Simulation summary

compound; space group; case; theory; remark; result; measured
Rb4AuI2Cl; P2/m; -; r2SCAN+D4; -; "mean electronic relative permittivity 2.804; long-wavelength refractive index (mean over directions) 1.675"; -
CaGeO3 perovskite; No. 62; under uniaxial strain of +1% in the [001] direction, other dimensions fixed; r²SCAN; -; "lowest optical phonon at the zone centre (negative if imaginary) 146.8 cm⁻¹; mean electronic relative permittivity 4.110; long-wavelength refractive index (mean over directions) 2.027"; -
Hg7S6Se; R3m; -; PBEsol+D3(BJ); doubtful: it includes the strain energy of another functional's geometry; formation energy -0.37 eV/atom; -
InAl2Y6Mg3; No. 71; shear strain of +3% between the [010] and [001] directions; r²SCAN; without LO-TO splitting; highest zone-center phonon frequency 253 cm-1; -
Zn3Au2Ni; No. 123; -; BEEF-vdW; -; formation energy -0.19 eV/atom; -
Al2Be2Si2P5N; No. 1; -; GGA-PBEsol; -; formation energy -0.44 eV/atom; -
VCoGe; F-43m; -; HSE; -; mean electron effective mass 1.60 m_e; -
Sn3S5Se; P31m; -0.75% biaxial strain in the (0001) plane; HSEsol; -; computed smallest direct gap 2.283 eV; -
NbInO4; No. 216; -; HSE; -; "density 2.581 g/cm³; mean distance to the nearest neighbour 1.857 Å; lattice constant a 8.876 Å; mean distance from the In site to its 4 nearest neighbours 2.019 Å"; -
L12 Cu3Al; -; -; r²SCAN; -; lowest optical phonon at the zone centre (negative if imaginary) 166.5 cm⁻¹; -
SrHOI; No. 186; at a pressure of 1.5 GPa; HSE06+BSE; -; refractive index at 589 nm with excitons 2.024; -
Rh2TaW3; No. 42; -; GGA-PBEsol; -; volume 15.8 Å³/atom; -
ordered SnSe0.5S1.5; No. 166; -; rev-vdW-DF2; -; computed band gap 0.57 eV; -
NiPd2Co; No. 123; -; RPA@PBEsol; doubtful: it includes the strain energy of another functional's geometry; formation energy -0.01 eV/atom; -
FeGaLa2O6; No. 148; -; r²SCAN; not the ground state; volume 12.0 Å³/atom; -
V2Cd2O7; No. 12; -; GGA-PBEsol; -; volume 14.0 Å³/atom; V2Cd2O7 (P-1): volume 12.79 Å³/atom (296 K, diffraction)
YTeBr; No. 59; -; evGW0@PBEsol; -; computed band gap 2.47 eV; -
In2Au2Lu; No. 139; -; GGA-PBEsol; -; lowest optical phonon at the zone centre (negative if imaginary) 33.81 cm⁻¹; -
SnNa2Cl4F2; No. 12; -; HSE; doubtful; hole mass (harmonic mean over directions) 2.216 m_e; -
inverse Heusler GaNiFe2; -; keeping the Fe2NiSi lattice; HSE; -; computed band gap 0.00 eV; -
Pt8MoCr; No. 83; -; GGA-PBEsol; -; "transverse speed of sound in a polycrystal 2.462 km/s; elastic Debye temperature 334.8 K"; -
SrCu3Zn2; P6/mmm; -; GGA-PBEsol; without LO-TO splitting; highest zone-center phonon frequency 232 cm-1; -
InGeTe; No. 166; -; rVV10; -; computed band gap 0.00 eV; -
LiBaSeH; P4/nmm; -; mBEEF; -; mean electron effective mass 0.44 m_e; -
Ag2CaGe2; No. 139; -1% [110] uniaxial strain; r²SCAN; -; mean transverse strain 0.323 %; -
Pd2CaPAs; No. 107; -; r2SCAN+rVV10; -; formation energy -0.86 eV/atom; -
B2 GaCo; No. 221; shear strain of +2.25% between the [001] and [110] directions; SevenNet-l3i5 (machine-learned potential); without LO-TO splitting; highest zone-center phonon frequency 256 cm-1; -
ZnHgBeS3; No. 44; (100)-plane biaxial strain: +1.5%, cell clamped out of plane; r²SCAN; -; "mean distance to the nearest neighbour 2.302 Å; shortest distance from Hg to its first shell of neighbours 2.564 Å; longest distance from Hg to its first shell of neighbours 2.565 Å"; -
ordered PdIn0.5Al0.5; No. 123; -; GGA-PBEsol; -; "density of states within about 0.2 eV of the Fermi level 0.327 states/eV per atom; mean Fermi velocity 8.651 10⁵ m/s; shear modulus (Hill average) 45.90 GPa; Young's modulus (Hill average) 124.8 GPa; elastic constant C11 189.5 GPa; elastic constant C12 132.5 GPa"; -
AlInCu2Te2Se2; No. 1; -; optB88-vdW; doubtful: it includes the strain energy of another functional's geometry; formation energy -0.42 eV/atom; -
Al2GaSc2N5; No. 160; -; PET-OMAD-S (machine-learned potential); -; "lowest optical phonon at the zone centre (negative if imaginary) 111.7 cm⁻¹; mean lattice thermal conductivity at 300 K 9.364 W/(m K); lattice thermal conductivity across the c axis at 300 K 11.13 W/(m K); lattice thermal conductivity along the c axis at 300 K 5.833 W/(m K); mean lattice thermal conductivity at 300 K with a single isotope of each element 9.392 W/(m K)"; -
TaVB4; Immm; -; PET-OMat-S (machine-learned potential); -; lowest optical phonon at the zone centre (negative if imaginary) -42.58 cm⁻¹; -